First-principles data

HSE06 hybrid DFT run on KF in Pm3̄m, (110) slab, 11.2-Å-thick slab finished: electron affinity χ = 0.59 eV
HSE06 hybrid DFT run on MgPbSSe in P6̄m2, (112̄0) slab, 10.0-Å-thick slab finished: ionisation energy = 5.52 eV
DFT-LDA run on ZnHfN2 in P3m1, C substituting for N (6-fold site), 1 in 18 (remark: doubtful: it includes the strain energy of another functional's geometry) finished: energy of substitution = 4.07 eV
v2-sregTM run on Hf₃Ti₂Pt₃ in P6₃/mcm, neutral hafnium self-interstitial (Hfᵢ), 32-atom supercell finished: D(E) averaged from about 0.4 eV below to about 0.4 eV above EF = 0.964 states/eV per atom
DFT (PBEsol) run on Ti₂VGe₂ in P4/mbm finished: c33 = 214.3 GPa, c44 = 123.0 GPa, Poisson's ratio from the Hill-averaged bulk and shear moduli = 0.244, longitudinal sound velocity vl (polycrystalline) = 6.638 km s⁻¹, polycrystalline shear wave velocity = 3.862 km s⁻¹, θD^el = 517.7 K
r2SCAN meta-GGA run on TlCuPSe₃ in P2₁/c, substitutional indium impurity at the thallium site (In_Tl), 1/8 substitution finished: energy of substitution = 0.40 eV
PET-OMat-S (machine-learned potential) run on Rb₂PdCl₃I in Amm2 (remark: without LO-TO splitting) finished: highest optical phonon frequency at Γ = 306 1/cm
r²SCAN+D3(BJ) run on InS in R3̄m, sheet, 4L finished: calculated smallest direct gap = 1.435 eV; vs lab value: bulk InS (Pnnm): smallest direct gap = 2.45 eV (single crystal, 290 K, electroreflectance)
MS-B86bl run on Nb₆InGa in Pm3̄ finished: average volume per atom = 17.8 Å^3/atom
DFT (PBEsol) run on Ba₃ZrCr₂O₉ in P3̄m1, neutral barium vacancy (V_Ba) (site 2 of 2), 30-atom cell, μi = μi(pure element) finished: defect formation enthalpy ΔHf = 6.57 eV
MACE-MPA-0 (machine-learned potential) run on TiPd7 in C2/m, Cd substituting for Pd (next to 12 Pd), 1 in 28 finished: energy of substitution = -0.89 eV
BEEF-vdW run on Zr₅S₈ in R3̄m, substitutional tellurium impurity at the sulfur site (Te_S) (4-fold site), 1/32 substitution (remark: doubtful: it includes the strain energy of another functional's geometry) finished: energy of substitution = 1.71 eV
r2SCAN meta-GGA run on TiS in I41md finished: ΔEf = -1.67 eV per atom; vs lab value: TiS (NiAs type, P63/mmc): formation enthalpy = -271.96 kJ/mol (298 K)
optB86b-vdW run on Ni₄Cu₃Zn in I4/mmm, substitutional indium impurity at the zinc site (In_Zn), 1/4 substitution finished: D(E) averaged from about 0.4 eV below to about 0.4 eV above EF = 1.126 states/eV per atom
optB88-vdW run on Ca₆PdBi₂ in P6̄2m finished: D(E) averaged from about 0.2 eV below to about 0.2 eV above EF = 0.721 states/eV per atom
r²SCAN+D3(BJ)+SOC run on Ca2Ir2GaAl in C2/c, (001) surface, 4.2 Å film (remark: doubtful: it includes the strain energy of another functional's geometry) finished: surface energy σ = 1.32 J m⁻²